First-principles data

Calculations on KMgP (space group P4/nmm) with HSE yield an average volume per atom of 24.9 Å3/atom.
Calculations on HfMnCo4 (space group F-43m) with r²SCAN yield an average volume per atom of 12.8 Å3/atom.
Calculations on KSbP2Se6 (space group P21) with r²SCAN+rVV10 yield an average volume per atom of 27.4 Å3/atom. Experiment gives it a volume of 27.52 Å³/atom (diffraction).
Calculations on Co3AlSi5 (space group C2/c) with r²SCAN yield an average volume per atom of 12.9 Å3/atom.
Calculations on ZnMoN2 (space group P63mc) with r²SCAN yield an average volume per atom of 10.5 Å3/atom.
With r²SCAN+U, we obtain for vanadium(III) sulfate (V2(SO4)3) (space group R-3) an average volume per atom of 12.9 Å3/atom.
Calculations on Mg3TeSe2 (space group Cmc21) with r²SCAN yield an average volume per atom of 28.6 Å3/atom.
Calculations on Mg2BiN (space group R-3m) with r²SCAN yield an average volume per atom of 17.6 Å3/atom.
With r²SCAN+rVV10, we obtain for Ag2MgGeS4 (space group I-4) an average volume per atom of 22.1 Å3/atom.
Calculations on YZr2N3 (space group I4/mmm) with r²SCAN yield an average volume per atom of 12.8 Å3/atom.
With r²SCAN, we obtain for La4CoNi (space group P21/m) an average volume per atom of 29.2 Å3/atom.
Calculations on L12 TiCo3 (space group Pm-3m) with r²SCAN yield an average volume per atom of 11.5 Å3/atom. In the lab, TiCo3 (Pm-3m) shows a volume of 11.80 Å³/atom (diffraction).
Calculations on CuGaGeTe4 (space group I-4) with r²SCAN yield an average volume per atom of 29.6 Å3/atom.
Calculations on NiAsO4 (space group I41md) with r²SCAN+U yield an average volume per atom of 9.3 Å3/atom.
With r²SCAN+U, we obtain for Sc2MoO6 (space group P321) an average volume per atom of 11.6 Å3/atom.
Calculations on CdMn2SnO6 (space group R3) with r²SCAN yield an average volume per atom of 11.4 Å3/atom.